YO in R-3m; DFT-r2SCAN; magnetization M 0.00 μ_B/atom
Ba<sub>2</sub>RhC<sub>2</sub> in P-3m1; DFT-r2SCAN; magnetization M 0.00 μ_B/atom
ScAlCO in P6<sub>3</sub>mc; DFT-HSE06 (remark: without LO-TO splitting); ω<sub>max</sub>(Γ) 834 cm^-1
thulium chromium boride (TmCrB4) in Pbam, spin-unpolarized; DFT-r2SCAN; enthalpy of formation -0.71 eV atom⁻¹
LiCuIn2Se4 in I-4, (101) surface; DFT-r2SCAN; E<sub>surf</sub> 0.43 J/m²
Zn<sub>4</sub>Se<sub>3</sub>S in I-42m, temperature: 300; r2SCAN+rVV10; c-axis lattice thermal conductivity at room temperature from the Boltzmann transport equation with r2SCAN 18.36 W/m-K
Heusler Ni2NbGa in Fm-3m, (111) surface, no spin; DFT-r2SCAN; E<sub>surf</sub> 2.02 J/m²
MgAl<sub>2</sub>GeN<sub>4</sub> in Pmn2<sub>1</sub>, temperature: 300; DFT-r2SCAN; c-axis lattice thermal conductivity at room temperature from the Boltzmann transport equation with r2SCAN 90.00 W/m-K; relative increase in r²SCAN κ<sub>lat</sub> at room temperature on removing phonon-isotope scattering 9.91 %
Mg2Ga2Se4S in P-3m1; vdW-DF3-opt2; atomic volume 22.8 Å³ per atom
L12 ScIr<sub>3</sub> in Pm-3m; DFT-r2SCAN; atomic volume 15.0 Å³ per atom
SnSb<sub>3</sub> in R-3m; Eliashberg theory (on r2SCAN's linear response, with PBEsol's spin-orbit correction); linear specific heat coefficient γ<sub>el</sub> (r2SCAN, incl. any SOC correction) 4.18 mJ/(mol K²); anisotropic Migdal–Eliashberg critical temperature T<sub>c</sub> (r²SCAN, SOC-corrected where applicable) 0.3 K; electron-phonon interaction constant λ 0.42; r2SCAN superconducting transition temperature from isotropic Eliashberg theory including any spin-orbit correction 0.2 K; clean-limit λ<sub>L</sub> (r2SCAN, SOC-corrected where applicable) 65 nm; clean-limit coherence length (r2SCAN, with any SOC correction) 3126 nm
TiV<sub>2</sub>O<sub>6</sub> in Cm; r2SCAN+U; thermal-conductivity-weighted median phonon mean free path Λ<sub>50</sub> at room temperature (Boltzmann transport, r2SCAN with Hubbard U) 58.5 nm; r2SCAN+U BTE 4ph share of heat-carrying phonon scattering at room temperature 5.0 %
Ba<sub>4</sub>Lu<sub>6</sub>O<sub>13</sub> in Iba2; DFT-r2SCAN; modulus of elasticity in shear 56 GPa; Young modulus 144 GPa
SiTeS in P2<sub>1</sub>/c; HSE06+D3; magnetization M 0.00 μ_B/atom
CuNi<sub>9</sub>O<sub>10</sub> in P-1; r2SCAN+U with the gap of HSE06, with independent particles; optical constant k of the film at 248 nm 0.12; film refractive index at 248 nm 2.73
CaTl<sub>3</sub> in Pm-3m; r2SCAN+rVV10; atomic volume 27.3 Å³ per atom [expt.: volume 27.54 Å³/atom (diffraction)]